Computed values

r-BN (R3m, no. 160), under 4.5 GPa; r²SCAN+rVV10; calculated Eg (direct): 5.372 eV [experiment: BN (hexagonal layered, P63/mmc): smallest direct gap = 6.36 eV (film, 300 K, photocurrent excitation spectroscopy)]
C2V2Zr (Immm, no. 71); DFT-r2SCAN; near-Fermi-level density of states (DOS, window half-width ≈ 0.2 eV): 0.368 states/eV per atom